Calculated properties

When MnFe3Co2Pt4 (space group Pmm2) (with the lattice vectors of MnFe3Co2Ni4) is calculated with HSE03, the D(E) averaged from about 0.2 eV below to about 0.2 eV above EF is 0.375 states/eV per atom, the spin polarization near the Fermi level is -39.78 % and the max. atomic spin moment ms is 3.590 Bohr magnetons.
When Ru2B3 (space group P63/mmc) is calculated with r²SCAN+rVV10, the calculated E_gap is 0.00 eV.
When Zr3GeO8 (space group I-42m) (+2.4% shear strain between [001] and [110]) is calculated with N12, the energy relative to the unstrained structure is 0.513 meV per atom and the shearing stress (τ) is 0.649 GPa.
When MoPt5Cu4 (space group P4/mmm) is calculated with EAM (force field) (remark: without LO-TO splitting), the highest optical phonon frequency at Γ is 234 cm^-1.
We ran PET-OMAD-S+D3(BJ) (machine-learned potential) on C9H7N5 (space group P-1) (4.5 GPa) and found that its volume per atom is 8.0 A^3/atom. Experimentally, C9H7N5 (P-1) at ambient pressure has a volume of 10.68 Å³/atom (293 K, diffraction).
When C2Cl4N3P (space group Cmcm) (-2% axial strain in the [001] direction) is calculated with DD-r²SCANH, the calculated E_gap is 6.88 eV.
We ran PET-MAD-S 1.6 (machine-learned potential) on W2TiSiC4 (space group P3m1) and found that its volume per atom is 12.2 A^3/atom.
When FePt3Pd12 (space group P4/mmm) (on the lattice of FePt3Ni12) is calculated with PBEsol+DMFT, the largest local d moment surviving at long times in the paramagnet is 2.541 Bohr magnetons and the largest equal-time local magnetic moment of any d shell is 2.755 Bohr magnetons.